Simulation summary

Task: estimate the r2SCAN meta-GGA result for intermetallic ZrAuCu4 in F-43m, #216.
Answer: unit cell dimension a 6.919 angstrom

Q: What does GGA-PBEsol give for the MgHg2SeTe2(010) surface in Cm, #8 (6.8 Å slab)?
A: The specific surface energy is 0.25 J m⁻².

Task: estimate the HSE06 hybrid DFT result for the (001) surface of CuPSe in Pnma (10.7 Å film).
Answer: electron work function 5.34 eV

Q: What does HSE06 hybrid DFT give for a (0001) film of Co (about 10 Å thick, with Ir for the outermost Co)?
A: The theoretical VBM–CBM gap is 0.00 eV.

Q: What does r2SCAN meta-GGA give for Zn substituting for Al (8-fold site) in BaGa4Al3 in P4/mmm (4.17% Zn)?
A: The unit cell dimension a is 4.699 angstrom, the lattice constant c is 7.784 angstrom, the mean dopant–neighbour distance over the 8 closest atoms is 2.636 angstrom and the change in average atomic volume is -0.414 %.

Q: What does PET-OMat-S (machine-learned potential) give for intermetallic Zr6Co6LiNi2 in Immm, #71?
A: The formation energy per atom is -0.28 eV per atom.

Task: estimate the DFT-LDA result for a neutral Si vacancy in β-cristobalite SiO2 in I-42d (24-atom cell, O-rich).
Answer: E_form 7.95 eV

Task: estimate the HSE06 hybrid DFT result for a Si atom occupying a P lattice site (Si_P) (site 3 of 3) in Al4NP3 in R3m, #160 (1/12 substitution) (remark: doubtful: it includes the strain energy of another functional's geometry).
Answer: substitutional energy 2.91 eV

Task: estimate the r2SCAN meta-GGA result for a Ru atom occupying an Ir lattice site (Ru_Ir) in intermetallic MgIrZn2 in I4/mmm, #139 (1/9 substitution).
Answer: density of states within about 0.4 eV of the Fermi energy 0.348 states/eV per atom

Task: estimate the r2SCAN meta-GGA result for the (100) surface of stannite Cu2HgGeS4 in I-42m (13.6 Å film).
Answer: specific surface energy 0.70 J m⁻²

Task: estimate the GGA-PBEsol result for MgLa2N2 (magnesium lanthanum nitride) in I4/mmm, #139.
Answer: bulk modulus K 93 GPa

Q: What does optPBE-vdW give for the B4P3As(11-20) surface in P3m1, #156 (8.1 Å slab)?
A: The IP is 5.74 eV.

Q: What does DFT-LDA give for MoTe2 in P-6m2?
A: The theoretical E_g (direct) is 1.008 eV.
In the lab, MoTe2 (P63/mmc) shows a smallest direct gap of 1.06 eV (spectroscopic ellipsometry).

Task: estimate the optPBE-vdW result for the (100) face of Pd2Ge3 (palladium germanide) in Pnma, #62 (8.4 Å slab).
Answer: theoretical VBM–CBM gap 0.00 eV

Task: estimate the BEEF-vdW result for the intermetallic W2RuPt(100) surface in I4/mmm, #139 (5.8 Å slab).
Answer: theoretical VBM–CBM gap 0.00 eV

Q: What does r2SCAN meta-GGA give for a neutral Ga vacancy (site 1 of 2) in MgGa2Se2Te2 in P1 (35-atom cell, from the pure elements)?
A: The E_form is 2.88 eV.

Task: estimate the GGA-PBEsol result for Sn2Si6C2Ge5P in Cm, #8 (middle pair).
Answer: density of states within about 0.4 eV of the Fermi energy 0.158 states/eV per atom and energy change ΔE on forming the pair from isolated defects -0.040 eV

Q: What does HSE06 hybrid DFT give for MgTiN2 (magnesium titanium nitride) in R-3m, #166?
A: The theoretical E_g (direct) is 2.555 eV.

Task: estimate the HISS result for MgB4 (magnesium boride) in Pnma, #62.
Answer: theoretical largest energy gap near the Fermi level 0.809 eV and theoretical HOMO-LUMO gap 0.809 eV

Task: estimate the r2SCAN meta-GGA result for CaIn3Bi2 in C2/c.
Answer: density of states within about 0.4 eV of the Fermi energy 0.364 states/eV per atom

Task: estimate the r2SCAN meta-GGA result for the intermetallic Hf5Zn(110) surface in P4/mmm, #123 (6.7 Å slab).
Answer: specific surface energy 1.80 J m⁻²

Q: What does DFT-LDA give for the intermetallic ZrCu2Ga(110) surface in Fm-3m, #225 (8.7 Å slab)?
A: The electron work function is 4.70 eV.

Q: What does GGA-PBEsol give for the intermetallic V5MnFe4(110) surface in P4/mmm, #123 (6.0 Å slab)?
A: The specific surface energy is 2.85 J m⁻².

Task: estimate the r2SCAN meta-GGA result for a neutral Al antisite on the Ni site (Al_Ni) in intermetallic NiAl5 in I4/mcm, #140 (48-atom host supercell).
Answer: mean radial displacement of the defect's first coordination shell (positive outward) 0.105 angstrom and maximum atomic displacement in the host lattice 0.109 angstrom